DFT results

According to DFT (r2SCAN), a chlorine substitutional on carbon (Cl_C) in rhombohedral TiMoC2 in R-3m, #166 (substitution level 1/14) has a lattice constant a of 3.104 Å, a lattice constant c of 15.32 Å, a mean distance from the doped site to its 6 nearest neighbours of 2.466 Å and a change in volume per atom of 4.360 %.
At the DFT (r2SCAN) level, cubic Ti2VPt in Fm-3m, #225 shows a density of states within about 0.4 eV of the Fermi level of 0.769 states/eV per atom, a spin polarisation near the Fermi level of -55.78 % and a largest spin moment on one atom of 1.550 μB.
At the MACE-MPA-0+D3(BJ) (machine-learned potential) level, neutral oxygen in an interstitial position (O_i) in trigonal YGaAl2N4 in P3m1, #156 (32-atom supercell, referenced to the pure elements) shows a formation energy of -0.94 eV.
Measurements on VPt2 (Immm) find a formation enthalpy of -0.3856 eV/atom (direct synthesis calorimetry at 1473 K). According to DFT (r2SCAN), MoPt2-type VPt2 (remark: doubtful: it includes the strain energy of another functional's geometry) has a formation energy of -0.59 eV per atom.
At the DFT (PBEsol) level, a (10-10)-oriented surface of hexagonal molybdenum diboride in P63/mmc, #194 (t_film = 10.1 Å) shows a mean distance to the nearest neighbour of 1.897 Å, a distance between the film's outermost nuclei of 7.972 Å and a shortest distance between two atoms of 1.662 Å.
According to DFT (PBE), a nanosheet of In3AlGa2S6 (remark: doubtful: it includes the strain energy of another functional's geometry) has an energy of mixing from InGaS2 and InAlS2 as such sheets of -4.355 meV/atom.
When Pd2Ge (P-62m) is measured, a = 6.712, c = 3.408 Å (Fe2P type) and the density is 10.69 g/cm³ (Fe2P type, X-ray density). According to DFT (PBEsol), hexagonal Pd2Ge has a lattice constant a of 6.712 Å, a lattice constant c of 3.391 Å, a density of 10.75 g/cm³, a mean distance to the nearest neighbour of 2.523 Å and a shortest distance between two atoms of 2.473 Å.
According to DFT (PBEsol), orthorhombic RuNi3 in Pmmn, #59 has a density of states within about 0.2 eV of the Fermi level of 1.792 states/eV per atom.
As measured, the (110) surface of InP (F-43m) has an ionisation energy of 5.85 eV ((110) face, photoemission). At the DFT-LDA level, a (110)-oriented surface of zinc-blende indium(III) phosphide (t_film = 4.2 Å) shows an ionization energy of 5.60 eV.
At the DFT (PBEsol) level, a nanosheet of orthorhombic SnGeSeTe in Pmc21, #26 (1-layer) shows a calculated band gap of 0.75 eV.
At the MACE-MPA-0 (machine-learned potential) level, NbFeCoSi in F-43m shows a longitudinal speed of sound in a polycrystal of 6.907 km/s, a transverse speed of sound in a polycrystal of 3.018 km/s and an elastic Debye temperature of 441.4 K.
According to DFT (PBE), LaYO3 in P21/m has a volume of 15.1 Å³ per atom.
At the DFT-LDA level, a (001)-oriented surface of tetragonal Ru2Al3 in I4/mmm, #139 (t_film = 21.5 Å) (remark: doubtful: it includes the strain energy of another functional's geometry) shows a surface energy of 1.50 J/m².
According to MACE-MPA-0 (machine-learned potential), orthorhombic Hf2SnGeO8 in Immm, #71 has a volume of 11.9 Å³ per atom.
At the DFT-LDA level, monoclinic In3Al2GaN6 in Cm, #8 (remark: doubtful: it includes the strain energy of another functional's geometry) shows a formation energy of -0.71 eV per atom.
Experimentally, SiC (β, cubic, F-43m) has a formation enthalpy of -65.3 kJ/mol, or -0.338 eV/atom (298 K). At the BLYP+D3 level, 2H-SiC in P63mc (remark: doubtful: it includes the strain energy of another functional's geometry) shows a formation energy of -0.29 eV per atom.
According to DFT (PBEsol), a (001)-oriented surface of cubic cerium monotelluride in Fm-3m, #225 (t_film = 6.2 Å) has a calculated band gap of 0.00 eV.
According to LAK, hexagonal ZrTi2 in P-6m2, #187 has a density of states within about 0.4 eV of the Fermi level of 0.967 states/eV per atom.
According to DFT (PBEsol), a (11-20)-oriented surface of hexagonal diamond silicon in P63/mmc, #194 (3.8-Å-thick slab passivated with hydrogen) has a distance between the film's outermost nuclei other than H of 1.890 Å and a shortest distance between two atoms other than H of 2.341 Å.
At the PET-OMAD-S (machine-learned potential) level, Cl substituting for Se (4-fold site) in wilkmanite (Ni3Se4) in C2/m (1 in 16) shows a substitution energy of 0.09 eV.
According to PET-OMAD-S (machine-learned potential), an indium substitutional on palladium (In_Pd) in monoclinic PdNiSi2 in P21/m, #11 (substitution level 1/8) has a substitution energy of 3.03 eV.
At the DFT (PBE) level, orthorhombic Ta2NbCN2 in Amm2, #38 shows a volume of 11.8 Å³ per atom.
Measurements on ZnO (F-43m) find a band gap of 3.27 eV (zinc blende). At the PBEsol+D3 level, B3 zinc(II) oxide shows a calculated band gap of 0.84 eV.
According to DFT (r2SCAN), neutral antisite nickel on the selenium sublattice (Ni_Se) in ullmannite-type NiSbSe (24-atom supercell, referenced to the pure elements) has a formation energy of 2.22 eV.